Simulation summary

Task: estimate the r2SCAN+rVV10 result for monoclinic Mo2W2Se3Te5 (Cm, monoclinic) (at 8 GPa).
Answer: volume 21.0 Å³/atom

Task: estimate the r²SCAN result for orthorhombic barium silicide (Pnma, orthorhombic) (+0.75% biaxial strain in the (010) plane).
Answer: hole mass (harmonic mean over directions) 0.540 m_e, energy relative to the unstrained cell 0.560 meV/atom and mean in-plane stress, positive in tension 0.453 GPa

Q: What does HSE06 give for cubic AlRuSr2O6 (Fm-3m, cubic) (remark: not the ground state)?
A: The theoretical band gap is 1.82 eV.

Task: estimate the PBEsol result for tetragonal Ga4ZnNi3Sr2 (P-4m2, tetragonal).
Answer: formation energy -0.37 eV/atom

Q: What does PBEsol give for rhombohedral indium(III) fluoride (R-3c, rhombohedral)?
A: The volume is 15.0 Å³/atom.
In experiments on it, the volume is 15.19 Å³/atom (diffraction).

Q: What does LDA give for SbSe2 (C2/m) (+2% biaxial strain in the (001) plane, other dimensions held)?
A: The hole mass (harmonic mean over directions) is 0.213 m_e.

Task: estimate the PBEsol result for orthorhombic PtPd2La3Li3Si3 (Imm2, orthorhombic).
Answer: electron effective mass 0.42 m_e

Q: What does LDA give for cubic Pt3V (Pm-3m, cubic)?
A: The formation energy is -0.43 eV/atom.
In the lab, Pt3V (I4/mmm) shows a formation enthalpy of -110 kJ/mol (direct synthesis calorimetry at 1473 K).

Task: estimate the PBEsol result for monoclinic HgN2 (C2/m, monoclinic).
Answer: hole mass (harmonic mean over directions) 0.496 m_e

Q: What does r2SCAN+rVV10 give for orthorhombic FeRb2Se2 (Ibam, orthorhombic)?
A: The magnetic moment is 0.80 μB/atom.

Task: estimate the HSE06+D3 result for rhombohedral SnZrHfSe6 (R-3, rhombohedral) (R-3 order with 100% unlike pairs).
Answer: density 6.015 g/cm³, mean distance to the nearest neighbour 2.675 Å, lattice constant a 6.552 Å and lattice constant c 38.42 Å

Task: estimate the PBEsol result for GaB3NPAs2 (Cm).
Answer: bulk modulus 150 GPa